Computed values

hexagonal NaTaO2 in No. 194, temperature: 300
functional: Boltzmann equation in the hybrid HSE06
mean phonon thermal conductivity at 300 K from Boltzmann transport with the HSE06 hybrid functional: 47.79 W/mK
lowest principal lattice thermal conductivity κ_lat at T = 300 K with the HSE06 hybrid functional: 6.72 W/mK
κ_lat anisotropy (most conductive over least conductive direction) at T = 300 K in HSE06: 10.2
HSE06 average phonon linewidth-to-frequency ratio at 300 K: 0.9 %
relative coherence contribution to the lattice thermal conductivity at 300 K (BTE, HSE06): 0.18 %

cubic MnIr2Se4 in No. 227, temperature: 300
functional: Boltzmann equation in the hybrid HSE06
remark: without scattering by spins
mean phonon thermal conductivity at 300 K from Boltzmann transport with the HSE06 hybrid functional: 21.21 W/mK
lowest principal lattice thermal conductivity (LTC) at 300 K from an HSE06 phonon BTE calculation: 21.21 W/mK
κph anisotropy ratio (max/min, 300 K, HSE06-BTE): 1.00

beta-Y2Si2O7 in C2/m, temperature: 300
functional: Boltzmann equation in the hybrid HSE06
mean phonon thermal conductivity at 300 K from Boltzmann transport with the HSE06 hybrid functional: 9.41 W/mK
lowest principal lattice thermal conductivity (LTC) at 300 K from an HSE06 phonon BTE calculation: 7.25 W/mK
κph anisotropy ratio (max/min, 300 K, HSE06-BTE): 1.58
mode-averaged relative phonon linewidth ⟨Γ/ω⟩ (HSE06 + BTE, 300 K): 1.60 %
relative coherence contribution to the lattice thermal conductivity at 300 K (BTE, HSE06): 3.03 %
measured: thermal conductivity 6.3 W/(m K) (polycrystal, 295 K, steady-state thermoreflectance)

cubic IrSbTe in No. 198, temperature: 300, grain: 50
functional: Boltzmann equation in the hybrid HSE06
mean phonon thermal conductivity at 300 K from Boltzmann transport with the HSE06 hybrid functional: 22.46 W/mK
lowest principal lattice thermal conductivity (LTC) at 300 K from an HSE06 phonon BTE calculation: 22.46 W/mK
κph anisotropy ratio (max/min, 300 K, HSE06-BTE): 1.00
mode-averaged relative phonon linewidth ⟨Γ/ω⟩ (HSE06 + BTE, 300 K): 0.15 %
relative coherence contribution to the lattice thermal conductivity at 300 K (BTE, HSE06): 0.32 %
orientation-averaged phonon thermal conductivity at 300 K for a crystallite size of 50 nm, calculated with the HSE06 hybrid functional: 7.7 W/mK